| compound | space group | case | functional | remark | result | experiment |
|---|---|---|---|---|---|---|
| Pt$_{3}$Co$_{3}$Ti$_{2}$ | P6$_{3}$/mmc | - | DFT-PBE | - | magnetic moment 0.37 μB/atom | - |
| MnTiBa$_{2}$O$_{6}$ | Fm-3m | - | DFT-PBEsol | not the ground state | cell volume per atom 12.1 Å3/atom | - |
| Zn$_{6}$Hg$_{2}$S$_{7}$Se | P3m1 | (11-20) biaxial strain, ε = -1% | DFT-PBE | - | conduction-band effective mass 0.12 m_0 | - |
| FeCoB | Ima2 | - | DFT-PBEsol | - | cell volume per atom 8.5 Å3/atom | - |
| WTa$_{6}$Ge$_{7}$ | C2/m | - | DFT (r2SCAN) | - | D$_{calc}$ 12.01 g cm⁻³; average nearest-neighbor distance 2.625 Å; lattice constant a 12.10 Å; cell parameter along the b axis 4.925 Å; cell length c 8.276 Å; angle between the a and c axes of the conventional cell 94.13 deg | - |
| VAlO$_{4}$ | I-4m2 | (100) biaxial strain, ε = -0.5% | DFT-PBE | doubtful | directionally averaged hole effective mass (harmonic mean) 1.907 m_0 | - |
| Mg$_{2}$PBr | R3m | (11-20) biaxial strain, ε = -1% | HSE06@PBE | - | calculated smallest valence-to-conduction band gap at the same k-point 1.130 eV | - |
| PtSeTe | P3m1 | - | DFT (LDA) | - | cell volume per atom 21.4 Å3/atom | - |
| Sr2MnO4 | I4/mmm | - | DFT (r2SCAN) | - | directionally averaged hole effective mass (harmonic mean) 2.244 m_0; largest local magnetic moment (spin contribution) 2.732 μB | ordered moment 2.42 μB (K2NiF4 type, for Mn, along c, neutron diffraction) |
| CdLi | Fd-3m | same cell size and shape as LiAl | WC | - | frequency of the lowest Γ-point optical mode (negative values denote imaginary frequencies) 159.7 cm-1 | - |
| GaB$_{5}$N$_{3}$P$_{3}$ | P3m1 | - | r2SCAN+D3(BJ) | - | cell volume per atom 9.7 Å3/atom | - |
| ordered InSe$_{0.75}$S$_{0.25}$ | P3m1 | - | revPBE+D3(BJ) | - | conduction-band effective mass 0.09 m_0 | - |
| Mg3CdZn4O8 | Pm | -2% uniaxial strain along [001] | PBE+D4 | - | conduction-band effective mass 0.20 m_0 | - |
| W$_{2}$ZnCdO$_{8}$ | P2 | (100) biaxial strain, ε = +1.6% | PBEsol+U | - | strain energy E$_{s}$ 3.662 meV per atom; avg. in-plane stress (+ = tension) 3.309 GPa | - |
| BiSc$_{6}$Sb | P-6m2 | - | DFT-PBE | - | lattice constant a 6.454 Å; cell length c 5.118 Å; D$_{calc}$ 5.402 g cm⁻³; average nearest-neighbor distance 3.163 Å | - |
| HfSiO4 | P21/c | - | PBEsol+U | - | cell volume per atom 10.0 Å3/atom | HfSiO4 (I41/amd): volume 10.73 Å³/atom (diffraction) |